DFT results

| crystal | space group | system | functional | remark | result | experiment |
|---|---|---|---|---|---|---|
| orthorhombic dimagnesium silicate | #36 | Ca replacing Mg (4-fold site), on 1 of 12 sublattice sites | r2SCAN+D3(BJ) | - | calculated largest Eg near the Fermi energy 5.522 eV; calculated gap between the highest occupied and lowest unoccupied levels 5.522 eV | undoped Mg2SiO4 (forsterite, Pnma): band gap 7.8 eV |
| orthorhombic CsBeCuS₂ | #67 | Ga replacing Be, on 1 of 8 sublattice sites | GGA-PBEsol | - | calculated largest Eg near the Fermi energy 1.494 eV; calculated gap between the highest occupied and lowest unoccupied levels 0.000 eV | - |
| rhombohedral Al₇P₃As₄ | #160 | - | BEEF-vdW | - | calculated largest Eg near the Fermi energy 1.573 eV; calculated gap between the highest occupied and lowest unoccupied levels 1.573 eV | - |
| orthorhombic copper(II) metasilicate | #51 | Ti replacing Si, Ti doping level: 25% | r2SCAN+rVV10 | not the ground state; doubtful | calculated largest Eg near the Fermi energy 1.423 eV | undoped CuSiO3 (dehydrated dioptase, R-3): band gap 3.52 eV (powder, 300 K, UV-VIS reflectance) |
| TaNbO5 | Cc | - | B3LYP | - | calculated largest Eg near the Fermi energy 4.745 eV; calculated gap between the highest occupied and lowest unoccupied levels 4.745 eV | - |
| Ba2ScBiO6 | Fm-3m | neutral O vacancy, 30-atom cell | HSE | - | calculated largest Eg near the Fermi energy 2.787 eV; calculated gap between the highest occupied and lowest unoccupied levels 2.787 eV | - |
| ZnSnPAs | I212121 | Pb substituting for Sn, 10% Pb | r²SCAN | - | calculated largest Eg near the Fermi energy 0.608 eV; calculated gap between the highest occupied and lowest unoccupied levels 0.608 eV | - |
| monoclinic ZrSnS₃Se | #8 | neutral Zr vacancy defect, calculated in a cell of 36 atoms | HSE06+D3(BJ) | - | calculated largest Eg near the Fermi energy 0.945 eV; calculated gap between the highest occupied and lowest unoccupied levels 0.945 eV | - |
| Zn6SSe5 | Pmm2 | Cd substituting for Zn (site 3 of 4), 1 in 24 | GW (G0W0 from r2SCAN) | - | calculated largest Eg near the Fermi energy 2.520 eV; calculated gap between the highest occupied and lowest unoccupied levels 2.520 eV | - |
| orthorhombic Fr₂ZnSe₂ | #72 | Al replacing Zn, on 1 of 6 sublattice sites | HSE | - | calculated largest Eg near the Fermi energy 2.458 eV; calculated gap between the highest occupied and lowest unoccupied levels 0.000 eV | - |
| tetragonal magnesium aluminium oxide | #141 | Cd replacing Mg, on 1 of 4 sublattice sites | WC | - | calculated largest Eg near the Fermi energy 4.175 eV; calculated gap between the highest occupied and lowest unoccupied levels 4.175 eV | - |
| trigonal elemental selenium | - | substitutional Ge, Ge doping level: 11.1% | HSE | - | calculated largest Eg near the Fermi energy 0.426 eV; calculated gap between the highest occupied and lowest unoccupied levels 0.000 eV | undoped Se (P3121): band gap 1.8 eV (0 K) |
| 2H-CuAlO2 | P63/mmc | Pt substituting for Al, 25% Pt | DFT-LDA | - | calculated largest Eg near the Fermi energy 0.564 eV; calculated gap between the highest occupied and lowest unoccupied levels 0.000 eV | - |
| cubic LiZrPdIn | #216 | Cd replacing In, on 1 of 8 sublattice sites | HSE | - | calculated largest Eg near the Fermi energy 0.779 eV; calculated gap between the highest occupied and lowest unoccupied levels 0.000 eV | - |
| monoclinic Rb₂CoI₄ | #11 | neutral Co self-interstitial, calculated in a cell of 28 atoms | r²SCAN | - | calculated largest Eg near the Fermi energy 0.818 eV; calculated gap between the highest occupied and lowest unoccupied levels 0.018 eV | - |
| TlGeVCl6 | P312 | neutral H interstitial, 27-atom cell | HSE | - | calculated largest Eg near the Fermi energy 1.042 eV; calculated gap between the highest occupied and lowest unoccupied levels 0.356 eV; net μ_spin per cell 7 Bohr magnetons; highest spin magnetic moment among all atomic sites 2.406 Bohr magnetons | - |
| 4H-zinc monosulfide | #186 | - | OFR2 | - | calculated largest Eg near the Fermi energy 2.245 eV; calculated gap between the highest occupied and lowest unoccupied levels 2.245 eV | band gap 3.85 eV (4H) |
| Si2GeSn | P-4m2 | - | B3PW91 | - | calculated largest Eg near the Fermi energy 1.126 eV; calculated gap between the highest occupied and lowest unoccupied levels 1.126 eV | - |
| monoclinic In₃GaAl₄As₈ | #8 | B replacing In (site 3 of 3), on 1 of 6 sublattice sites | HSE | - | calculated largest Eg near the Fermi energy 1.354 eV; calculated gap between the highest occupied and lowest unoccupied levels 1.354 eV | - |
| orthorhombic La₃AlO₆ | #36 | - | DD-RSH-CAM | - | calculated largest Eg near the Fermi energy 7.239 eV; calculated gap between the highest occupied and lowest unoccupied levels 7.239 eV | - |
| monoclinic HfWO₅ | #6 | - | HSE | - | calculated largest Eg near the Fermi energy 2.738 eV; calculated gap between the highest occupied and lowest unoccupied levels 2.738 eV | - |
| orthorhombic caesium peroxide | #64 | S replacing O, on 1 of 16 sublattice sites | HSE | - | calculated largest Eg near the Fermi energy 3.059 eV; calculated gap between the highest occupied and lowest unoccupied levels 3.059 eV | - |
| rhombohedral LiLa₂FeO₆ | #148 | K replacing La, on 1 of 8 sublattice sites | r²SCAN | not the ground state | calculated largest Eg near the Fermi energy 1.177 eV; calculated gap between the highest occupied and lowest unoccupied levels 0.000 eV | - |
| orthorhombic barium zinc oxide | #63 | - | AK13 | - | calculated largest Eg near the Fermi energy 3.435 eV; calculated gap between the highest occupied and lowest unoccupied levels 3.435 eV | - |